Simulation summary

[HSE06+D3(BJ)-ATM] 2H-CuAlO2: calculated smallest direct gap = 4.316 eV
[HSE06@PBE] Ga2Al4PAs5 (P3m1), +3.6% shear strain between [0001] and [1-100]: calculated smallest direct gap = 1.776 eV
[GW (G₀W₀@PBE)] AlGaInP3 (Cm), +1.5% biaxial strain in the (100) plane: calculated smallest direct gap = 1.995 eV
[GGA-PBE] K5AgSe3 (P-62m): calculated smallest direct gap = 1.082 eV
[HSE] zinc-blende SiGe (F-43m), -1.2% biaxial strain in the (110) plane: calculated smallest direct gap = 2.291 eV
[GGA-PBEsol] cubic barium stannate (remark: doubtful): calculated smallest direct gap = 1.312 eV [measured: smallest direct gap = 3.5 eV (single crystal, onset of direct absorption, approximate, ellipsometry)]
[DFT-LDA] CdBrI (P-4m2), on the lattice of HgBrI: calculated smallest direct gap = 1.640 eV
[HSE06@PBE] In2GaAl2P5 (Cm), -2% biaxial strain in the (010) plane: calculated smallest direct gap = 2.378 eV
[HSE] SnPbO2, isolated sheet, +2% uniaxial strain in its plane, at right angles to a shortest lattice vector, other dimensions held: calculated smallest direct gap = 3.286 eV
[HSE06+D3(BJ)] HgCdSeTe (R3m): calculated smallest direct gap = 0.297 eV
[HSE06@PBE] GaInS3 (R3c) (remark: doubtful: the step to a band edge, which was taken from another method's bands, may not hold here): calculated smallest direct gap = 1.080 eV [measured: GaInS3 (P61): band gap = 2.73 eV (imaging spectroscopic ellipsometry)]
[HSE06@PBE] GeSb2Se4, sheet: calculated smallest direct gap = 0.760 eV